[HSE06@PBE] Al5PSb3As (Cm): calculated electronic band gap = 1.4 eV
[HSE06 hybrid DFT] Ag8Cu (0001) (P-31m), 6.9 Å film: calculated electronic band gap = 0.0 eV
[r2SCAN+SOC] Pt2Te (P63/mmc): calculated electronic band gap = 0.0 eV
[HSE06 hybrid DFT] Ti3WRu2, slab model of the (110) surface, about 9 Å thick, with Ir for the outermost Ru: calculated electronic band gap = 0.0 eV
[TASK] Cr2B (Fddd), (010) surface, 5.5 Å film: calculated electronic band gap = 0.0 eV [measured: bulk Cr2B (Fddd): band gap = 0 eV (a metal, no gap)]
[HISS] Sn3Ge4C (11-20) (P3m1), 6.1 Å film: calculated electronic band gap = 0.0 eV
[r2SCAN+D3(BJ)-ATM] In3NSb2 (I-4m2), (100) surface, 4.2 Å film: calculated electronic band gap = 0.0 eV
[r2SCAN meta-GGA] Sr2Pb2S2TeSe (Pm): calculated electronic band gap = 2.0 eV